{"compound": "Mg6SiGe2", "space_group": "Immm", "method": "DFT (PBEsol)", "remark": "doubtful: it includes the strain energy of another functional's geometry", "formation energy [eV per atom]": -0.2}
{"compound": "Sn2Ge3Se2Te3", "space_group": "Cm", "method": "SevenNet-l3i5 (machine-learned potential)", "volume [Å³ per atom]": 29}
{"compound": "TiZrSi2Ge2", "space_group": "P2, #3", "method": "PW91", "density of states within about 0.4 eV of the Fermi level [states/eV per atom]": 0.349}
{"compound": "D019 YAl3", "space_group": "P63/mmc", "system": "(0001) surface, 9.1 Å film", "method": "PET-MAD-S 1.6 (machine-learned potential)", "surface energy [J/m²]": 1.2}
{"compound": "TiGeO4 (001)", "space_group": "I4_1/a, #88", "system": "5.1 Å slab", "method": "SevenNet-0 (machine-learned potential)", "remark": "doubtful: the cells may differ in a second way, such as a distortion that only some of them made, so their differences needn't come from the stated change", "surface energy [J/m²]": 0.3}
{"compound": "ordered Ge0.75Si0.25", "space_group": "P-1, #2", "system": "neutral interstitial silicon, 32-atom supercell, Ge-rich conditions", "method": "MACE-MPA-0 (machine-learned potential)", "formation energy [eV]": 3.1}
{"compound": "germanium monosulfide (GeS)", "space_group": "R3m, #160", "system": "(11-20)-oriented surface, 9.4 Å slab", "method": "DFT (PBEsol)", "mean distance to the nearest neighbour [Å]": 2.380, "distance between the film's outermost nuclei [Å]": 7.349, "shortest distance between two atoms [Å]": 2.277}
{"compound": "T2-MgAl2C2", "space_group": "P-3m1", "system": "Li substituting for Mg, 1 in 9", "method": "DFT (PBE)", "calculated gap between filled and empty levels [eV]": 0.000}
{"compound": "scandium silver germanide ScAgGe", "space_group": "P-62m, #189", "method": "DFT (PBE)", "density of states within about 0.2 eV of the Fermi level [states/eV per atom]": 0.182}
{"compound": "NiPO3", "space_group": "C2/m, #12", "system": "atomically thin sheet, 2-layer slab", "method": "rev-vdW-DF2", "remark": "not the ground state", "ionization energy [eV]": 7.3}
{"compound": "RuO2", "space_group": "P42/mnm", "system": "(100) surface, 6.7 Å film", "method": "DFT (PBEsol)", "surface energy [J/m²]": 1.7}
{"compound": "ZrHfGe2O8", "space_group": "I-4, #82", "system": "gallium at the germanium position (site 2 of 2), 1 in every 4 substituted", "method": "DFT (PBE)", "lattice constant a [Å]": 4.934, "lattice constant c [Å]": 10.64, "mean distance from the doped site to its 4 nearest neighbours [Å]": 1.879, "change in volume per atom [%]": 0.879}
{"compound": "m-zirconia", "method": "DFT (PBEsol)", "calculated smallest direct gap [eV]": 3.645, "measured": "smallest direct gap 5.3 eV (monoclinic, electron energy loss spectroscopy)"}
{"compound": "indium gallium phosphide In5GaP6", "space_group": "P3m1, #156", "system": "neutral interstitial indium, periodic cell with 36 atoms", "method": "DFT (PBE)", "remark": "doubtful", "net spin moment of the cell [μB]": 0.000, "largest spin moment on one atom [μB]": 0.000}
{"compound": "Pt2SnTiS2Se6", "space_group": "Cm, #8", "method": "rev-vdW-DF2", "mean distance from Sn to its 6 nearest neighbours [Å]": 2.657, "mean distance from Ti to its 6 nearest neighbours [Å]": 2.579}
{"compound": "RhNiAl2 intermetallic", "space_group": "P4/mmm, #123", "system": "(110)-oriented surface, 8.4 Å slab", "method": "DFT (PBEsol)", "density of states within about 0.2 eV of the Fermi level [states/eV per atom]": 0.470}